Calculated properties

- Hg4ZnS5 (space group I-4m2): Stillinger-Weber (force field) (remark: without LO-TO splitting) highest Γ-point phonon frequency 430 cm⁻¹
- CoNiC2 (space group P4/mmm, no. 123): MACE-MPA-0 (machine-learned potential) (remark: without LO-TO splitting) highest Γ-point phonon frequency 394 cm⁻¹
- In3GaNAs3 (space group Pmm2): WC (remark: without LO-TO splitting) highest Γ-point phonon frequency 393 cm⁻¹
- KPS3 (space group C2/m): PET-OMat-S (machine-learned potential) (remark: without LO-TO splitting) highest Γ-point phonon frequency 636 cm⁻¹
- NiZnS2 (space group C2/m, no. 12): PET-OMat-S (machine-learned potential) (remark: without LO-TO splitting) highest Γ-point phonon frequency 364 cm⁻¹
- 1T-platinum diselenide, under biaxial strain of -2% in the (0001) plane: vdW-DF-cx (remark: without LO-TO splitting) highest Γ-point phonon frequency 227 cm⁻¹
- titanium disulfide (space group P-3m1, no. 164): DFT (LDA) (remark: without LO-TO splitting) highest Γ-point phonon frequency 386 cm⁻¹
- LiAuB2Si2 (space group P-3m1, no. 164): DFT-PBE (remark: without LO-TO splitting) highest Γ-point phonon frequency 778 cm⁻¹
- molybdenum diselenide, atomically thin sheet, in-plane uniaxial ε = +2%, ⊥ shortest lattice translation: optB86b-vdW (remark: without LO-TO splitting) highest Γ-point phonon frequency 345 cm⁻¹
- ordered Mo0.5W0.5O3 (space group P4/mmm, no. 123), under biaxial strain of +0.5% in the (001) plane: PET-OMat-S (machine-learned potential) (remark: without LO-TO splitting) highest Γ-point phonon frequency 922 cm⁻¹
- KMgScN2 (space group P-4m2, no. 115): AM05 (remark: without LO-TO splitting) highest Γ-point phonon frequency 507 cm⁻¹
- Ti3CN2 (space group P-3m1, no. 164), under biaxial strain of +1.5% in the (0001) plane: DFT-PBE (remark: without LO-TO splitting) highest Γ-point phonon frequency 624 cm⁻¹
- molybdenum phosphide (space group P-6m2, no. 187), -3% strain along [11-20], no Poisson relaxation: DFT-PBEsol (remark: without LO-TO splitting) highest Γ-point phonon frequency 434 cm⁻¹; vs measured: unstrained MoP (P-6m2): highest zone-centre phonon 409 cm⁻¹ (single crystal, Raman at room temperature)
- Sn3Ge4S7 (space group C2/m, no. 12): PET-OMat-S (machine-learned potential) (remark: without LO-TO splitting) highest Γ-point phonon frequency 236 cm⁻¹
- NaYbSe2 (space group R-3m, no. 166): DFT-PBEsol (remark: without LO-TO splitting) highest Γ-point phonon frequency 187 cm⁻¹; vs measured: highest zone-centre phonon 172.8 cm⁻¹ (single crystal, 3.3 K, Raman)
- CsAsBr4 (space group Cmmm, no. 65): PET-OMAD-S (machine-learned potential) (remark: without LO-TO splitting) highest Γ-point phonon frequency 200 cm⁻¹
- In3Al3N5P (space group P3m1): PET-OMAD-S (machine-learned potential) (remark: without LO-TO splitting) highest Γ-point phonon frequency 763 cm⁻¹
- In2GaAsSb2 (space group Imm2, no. 44), +3.6% biaxial strain parallel to (010), zero out-of-plane strain: DFT-r2SCAN (remark: without LO-TO splitting) highest Γ-point phonon frequency 202 cm⁻¹
- ordered Cd0.5Hg0.5Se (space group P3m1, no. 156), ε_[1-100] = +1.5%, uniaxial: PET-OMat-S (machine-learned potential) (remark: without LO-TO splitting) highest Γ-point phonon frequency 168 cm⁻¹
- ordered InSe0.5S0.5 (space group P3m1, no. 156), under 4.5 GPa: DFT (LDA) (remark: without LO-TO splitting) highest Γ-point phonon frequency 310 cm⁻¹
- α-GeTe (space group R3m), at 1.5 GPa: DFT (LDA) (remark: without LO-TO splitting) highest Γ-point phonon frequency 134 cm⁻¹; vs measured: GeTe (R3m) at ambient pressure: highest zone-centre phonon 123 cm⁻¹ (Raman)
- ThRu2Si2 (space group I4/mmm, no. 139): DFT-PBEsol (remark: without LO-TO splitting) highest Γ-point phonon frequency 394 cm⁻¹
- trigonal Te (space group P3121), -1.5% biaxial strain in the (10-10) plane, other dimensions held: DFT (LDA) (remark: without LO-TO splitting) highest Γ-point phonon frequency 128 cm⁻¹; vs measured: unstrained Te (trigonal, P3121): highest zone-centre phonon 140 cm⁻¹ (300 K, Raman scattering)
- antifluorite sodium telluride, ε_[111] = +0.8%, uniaxial: DFT-PBE (remark: without LO-TO splitting) highest Γ-point phonon frequency 151 cm⁻¹
- Na2TaNbO6 (space group R3): SevenNet-l3i5 (machine-learned potential) (remark: without LO-TO splitting) highest Γ-point phonon frequency 892 cm⁻¹
- HfZrO3Se (space group Pmm2, no. 25): DFT-PBEsol (remark: without LO-TO splitting) highest Γ-point phonon frequency 609 cm⁻¹
- ordered Al0.75In0.25 (space group I4/mmm, no. 139): DFT (LDA) (remark: without LO-TO splitting) highest Γ-point phonon frequency 250 cm⁻¹
- Pb2ZrTiO6 (space group P4mm): DFT-PBE (remark: without LO-TO splitting) highest Γ-point phonon frequency 741 cm⁻¹
- CuTe2Br, atomically thin sheet: PET-MAD-S 1.6 (machine-learned potential) (remark: without LO-TO splitting) highest Γ-point phonon frequency 198 cm⁻¹
- Sr2GaNbO6 (space group P4/mmm, no. 123): SevenNet-l3i5 (machine-learned potential) (remark: without LO-TO splitting) highest Γ-point phonon frequency 730 cm⁻¹
- GeSi2 (space group P-3m1, no. 164): DFT-r2SCAN (remark: without LO-TO splitting) highest Γ-point phonon frequency 498 cm⁻¹
- Ge4Si3C3 (space group R3m, no. 160): GFN1-xTB (tight binding) (remark: without LO-TO splitting) highest Γ-point phonon frequency 881 cm⁻¹